Simulation summary

r2SCAN gives tetragonal Hf$_{4}$PtPd (space group P4/mmm) (uniaxial [001] strain of -2.4%) a mean transverse strain ε$_{trans}$ of 0.823 %.
HISS gives tetragonal W$_{5}$Cr (space group P4/mmm) a density of states N(E) averaged over approximately E$_{F}$ ± 0.2 eV of 0.302 states/eV per atom, a Hill-averaged shear modulus G$_{H}$ of 175.0 GPa, a Young's modulus E in the Hill approximation of 447.4 GPa, a stiffness matrix element C11 of 601.2 GPa, a stiffness matrix element C12 of 202.7 GPa and a stiffness matrix element C13 of 203.1 GPa.
PBEsol predicts that cubic Sr$_{2}$Cu (space group Fm$\bar{3}$m) (constrained to the Sr$_{2}$Rh lattice) (remark: doubtful) has a resistivity ρ at 300 K of 69.7 uOhm cm.
r2SCAN predicts that AgTeF6 (space group Fm-3m) has a volume per atom of 19.9 Å3/atom.
SCAN+rVV10 gives stannite Cu$_{2}$CdSiTe$_{4}$ (space group I$\bar{4}$2m) a computed minimum direct band gap of 0.662 eV.
PBEsol gives rock-salt NaBr (space group Fm$\bar{3}$m) (remark: without LO-TO splitting) a highest-frequency Γ mode without LO–TO splitting of 137 cm⁻¹. Experiment gives NaBr (Fm-3m) a highest zone-centre phonon of 135 cm⁻¹ (film, far-infrared transmission).
HSE06 predicts that tetragonal Ag$_{2}$CdTiTe$_{4}$ (space group I$\bar{4}$2m) has a computed band-gap energy of 0.97 eV.
PBEsol gives tetragonal AgPdCuSn (space group I$\bar{4}$m2) (remark: without LO-TO splitting) a highest-frequency Γ mode without LO–TO splitting of 181 cm⁻¹.
HSE06 predicts that monoclinic Ag$_{2}$Ga$_{2}$S$_{3}$Te (space group C2) has a volume per atom of 23.8 Å3/atom.
BEEF-vdW predicts that Heusler TaNi$_{2}$Al has a softest optical mode frequency at q = 0 (negative if unstable) of 135.9 cm⁻¹.
r2SCAN predicts that tetragonal BaPtGe$_{3}$ (space group I4mm) has a volume per atom of 21.6 Å3/atom. As measured, it has a volume of 21.31 Å³/atom (293 K, diffraction).
PBEsol+U predicts that CaLaCeZn (space group I4/mmm) has a density of states N(E) averaged over approximately E$_{F}$ ± 0.2 eV of 3.181 states/eV per atom, an electron spin polarization in an energy window around E$_{F}$ of 58.52 % and a largest local magnetic moment (spin contribution) of 0.792 μ_B.
r2SCAN predicts that wurtzite BeTe (at 4 gigapascals) has an a-axis length of 3.909 Å, a lattice parameter c of 6.465 Å, a crystal density of 5.305 g/cm³, an average nearest-neighbor distance ⟨d$_{NN}$⟩ of 2.401 Å, a smallest first-neighbour distance of beryllium of 2.401 Å and a longest Be bond length in the first coordination shell of 2.411 Å. As measured, BeTe (F-43m) at ambient pressure has a density of 5.09 g/cm³.
PBEsol predicts that trigonal La$_{2}$AgGa$_{3}$ (space group P3m1) (remark: doubtful) has a resistivity ρ at 300 K of 82.2 uOhm cm.
optB88-vdW predicts that orthorhombic Rb$_{2}$NaAgTiSe$_{4}$ (space group C222) has a volume per atom of 31.3 Å3/atom.
MACE-MPA-0 (machine-learned potential) predicts that monoclinic YScInN$_{3}$ (space group P2/m) (remark: without LO-TO splitting) has a highest-frequency Γ mode without LO–TO splitting of 564 cm⁻¹.
HSE06 gives K3Sb (space group P63/mmc) a computed minimum direct band gap of 1.000 eV. In experiments on K3Sb (P63/mmc), the band gap is 1.1 eV (hexagonal, Na3As type, n-type).
SevenNet-0 (machine-learned potential) gives rhombohedral InAlN$_{2}$ (space group R3m) (biaxial ε$_{∥}$ = +1.5%, (10$\bar{1}$0) plane) a strain energy of 5.484 meV per atom and an average of the two in-plane principal stresses (tension taken as positive) of 4.341 GPa.
PBEsol gives cubic ScMnCo$_{4}$ (space group F$\bar{4}$3m) (constrained to the YMnCo$_{4}$ lattice) a density of states N(E) averaged over approximately E$_{F}$ ± 0.2 eV of 1.131 states/eV per atom, an electron spin polarization in an energy window around E$_{F}$ of -73.95 % and a largest local magnetic moment (spin contribution) of 3.626 μ_B.
PET-OMat-S (machine-learned potential) predicts that monoclinic TaSb$_{4}$ (space group C2/c) has a volume per atom of 28.9 Å3/atom.
rVV10 predicts that Sb3InSe2S2Te2 (space group Cm) has an electron band mass of 0.19 mₑ.
r2SCAN+D3(BJ) gives rhombohedral Sb$_{2}$Se$_{2}$Te (space group R3m) (uniaxial [1$\bar{1}$00] strain of +2.4%) a mean transverse strain ε$_{trans}$ of -0.764 %.
r2SCAN gives monoclinic ZrSnO$_{4}$ (space group C2/c) an average distance between Zr and its 8 nearest neighbours of 2.238 Å.
r2SCAN predicts that Br6LaRbTl2 (space group R3) has a softest optical mode frequency at q = 0 (negative if unstable) of 28.32 cm⁻¹, an average ε$_{∞}$ of 3.152, a polarization-averaged long-wavelength refractive index of 1.776 and a birefringence Δn (n$_{e}$ − n$_{o}$) of -0.030.